Computed values

compound  symmetry  system  method  atomic volume [A^3/atom]  observed
GaAlO3  P2_1  uniaxial [100] strain of -0.75%  PBEsol  13.8  -
WMoSe4  P-6m2  (0001) in-plane biaxial strain of +1.5%  GFN1-xTB (tight binding)  19.9  -
Pb2SeS  P4/mmm  +0.8% uniaxial strain along [001]  PBE  28.8  -
SiGe2N4  Pm  -  PBE  12.0  -
InGa2Al2As5  Cm  (001) in-plane biaxial strain of +1%  r2SCAN  24.1  -
SnGe5  P3m1  at 6 GPa  PBE  23.7  -
MnFePd3Ni3  Pmm2  -  PET-OMat-S (machine-learned potential)  13.1  -
SiBr3  C2/m  -  rev-vdW-DF2  33.1  volume = 33.76 Å³/atom (173 K, diffraction)